Task: estimate the BEEF-vdW result for Sr₄AgCu₃ (Pmm2, no. 25).
Answer: D(E) averaged from about 0.2 eV below to about 0.2 eV above E_F 0.599 states/eV per atom

Q: What does r²SCAN+rVV10 give for Ta₂V₂CrRh (Pm, no. 6)?
A: The D(E) averaged from about 0.4 eV below to about 0.4 eV above E_F is 0.693 states/eV per atom.

Task: estimate the r²SCAN+rVV10 result for In₂PbCl₂Br₂ (C2/m, no. 12) (under biaxial strain of +2.4% in the (001) plane).
Answer: largest Pb–ligand distance in the first coordination shell 3.007 Å and (001) out-of-plane strain -5.768 %

Task: estimate the MACE-MPA-0 (machine-learned potential) result for MnPt9Au2 (P4/mmm) (+1.5% biaxial strain in the (100) plane).
Answer: volume 16 Å³/atom

Q: What does HSE06 give for Ti₃Mo₂Al (P4/mmm, no. 123)?
A: The lowest Γ-point phonon frequency excluding acoustic modes (imaginary reported as negative) is 74.49 cm⁻¹.

Task: estimate the PET-OMat-S (machine-learned potential) result for Ti₂Ni₃Rh₃ (R-3m, no. 166).
Answer: B_0 212 GPa

Q: What does SevenNet-0 (machine-learned potential) give for Pd₈Sn₃ (C2/m, no. 12) (remark: doubtful: it relaxed to a cell whose proportions differ from the given one's by over 8%)?
A: The volume is 17 Å³/atom.

Q: What does r²SCAN+rVV10 give for CoNiCl₆ (P-31m, no. 162) (uniaxial strain ε = +2% along [0001])?
A: The net magnetization is 0.1 μ_B/atom.

Q: What does AM05 give for SrMgAg₅ (I-4m2, no. 119) (remark: doubtful: it includes the strain energy of another functional's geometry)?
A: The heat of formation is -0.2 eV per atom.

Task: estimate the HSE06 result for ScBiS₃ (R3c, no. 161) (under biaxial strain of +2% in the (0001) plane) (remark: doubtful: two programs disagree under PBEsol).
Answer: directionally averaged hole effective mass (harmonic mean) 0.984 m_e

Task: estimate the HSE06+D3 result for face-centered cubic argon (remark: doubtful).
Answer: directionally averaged hole effective mass (harmonic mean) 3.353 m_e

Task: estimate the LDA result for C₆N₆S₃ (P2₁/m, no. 11).
Answer: directionally averaged hole effective mass (harmonic mean) 2.870 m_e

Task: estimate the r2SCAN result for HgCdSSe (Cm, no. 8).
Answer: heat of formation -0.5 eV per atom

Q: What does rigid-ion Morse (force field) give for kyanite (Al₂SiO₅) (under biaxial strain of +1% in the (001) plane)?
A: The volume is 9 Å³/atom.
In the lab, unstrained Al2SiO5 (P-1) shows a volume of 9.13 Å³/atom (diffraction).

Q: What does MACE-MPA-0 (machine-learned potential) give for Pd₂NiSiGe₂ (P-4m2, no. 115)?
A: The lowest Γ-point phonon frequency excluding acoustic modes (imaginary reported as negative) is 66.65 cm⁻¹.

Task: estimate the r2SCAN result for Mn3Fe2Co2 (Fmmm) (+1.6% uniaxial strain along [001]).
Answer: volume 13 Å³/atom